First-principles data

formula & symmetry & system & method & remark & result & experiment \\
\hline
Na2Li2CaBi2 & R-3m & La substituting for Ca, 14.3% La & HSE & - & calculated widest gap near the Fermi level 0.818 eV; calculated gap between filled and empty levels 0.000 eV & - \\
Ga2PAs & P1, No. 1 & neutral As(i), 32 atoms/cell & TASK & - & calculated widest gap near the Fermi level 0.991 eV; calculated gap between filled and empty levels 0.000 eV & undoped Ga2PAs (alloy, F-43m): band gap = 2.0 eV (300 K) \\
NaCa2AgBr6 & R3, No. 146 & Lu(Ca) (site 1 of 2), site fraction 1/6 & r²SCAN & - & calculated widest gap near the Fermi level 3.003 eV; calculated gap between filled and empty levels 0.287 eV & - \\
InAl2As3 & Cc, No. 9 & B(Al) (site 1 of 2), site fraction 1/12 & r2SCAN0 & - & calculated widest gap near the Fermi level 2.772 eV; calculated gap between filled and empty levels 2.772 eV & - \\
ZnMoO4 & P2/c, No. 13 & As(Zn), site fraction 1/4 & HISS & - & calculated widest gap near the Fermi level 2.486 eV; calculated gap between filled and empty levels 2.486 eV; net spin moment of the cell 1 μB & undoped ZnMoO4 (wolframite, P2/c): band gap = 3.22 eV \\
Sr2SnSe4 & Ama2, No. 40 & Bi(Se) (4-fold site), site fraction 1/16 & HSE & - & calculated widest gap near the Fermi level 1.004 eV; calculated gap between filled and empty levels 1.004 eV; net spin moment of the cell 1 μB; largest spin moment on one atom 0.348 μB & - \\
Sn2SSe3 & Pmn21 & neutral Se-on-S antisite, 24-atom cell & HSE06+D3(BJ) & - & calculated widest gap near the Fermi level 1.232 eV; calculated gap between filled and empty levels 1.232 eV & - \\
LiLa2FeO6 & R-3, No. 148 & - & M05-2X & not the ground state & calculated widest gap near the Fermi level 4.250 eV; calculated gap between filled and empty levels 4.250 eV; largest spin moment on one atom 3.279 μB & - \\
InMn2GaO6 & R3, No. 146 & - & HSEsol & doubtful & calculated widest gap near the Fermi level 1.389 eV & - \\
In2S2Te & I4_1md, No. 109 & Sb(S), site fraction 1/12 & r²SCAN & - & calculated widest gap near the Fermi level 1.522 eV; calculated gap between filled and empty levels 0.000 eV & - \\
Ca4Sn3GeN8 & R-3m, No. 166 & neutral Ca(i), 32 atoms/cell & HSE & - & calculated widest gap near the Fermi level 1.400 eV; calculated gap between filled and empty levels 1.400 eV & - \\
Ag2HgSe2 & C2/m, No. 12 & - & HSE & - & calculated widest gap near the Fermi level 1.479 eV; calculated gap between filled and empty levels 1.479 eV & - \\
Be2ZnTe3 & Cc, No. 9 & - & HSE & - & calculated widest gap near the Fermi level 2.767 eV; calculated gap between filled and empty levels 2.767 eV & - \\
chalcopyrite CuGaS2 & - & Ti(Ga), 10% Ti doping & HSE & - & calculated widest gap near the Fermi level 2.158 eV; calculated gap between filled and empty levels 2.158 eV; net spin moment of the cell 1 μB; largest spin moment on one atom 0.832 μB & undoped CuGaS2 (chalcopyrite, I-42d): band gap = 2.43 eV (direct) \\
Li5HF4 & R-3m, No. 166 & Pd(Li) (site 2 of 3), site fraction 1/20 & HSE & - & calculated widest gap near the Fermi level 3.774 eV; calculated gap between filled and empty levels 0.000 eV & - \\
hexagonal LaBr3 & - & Se(Br), site fraction 1/18 & HSE & - & calculated widest gap near the Fermi level 2.346 eV; calculated gap between filled and empty levels 1.651 eV; net spin moment of the cell 1 μB; largest spin moment on one atom 0.641 μB & undoped LaBr3 (P63/m): band gap = 5.9 eV \\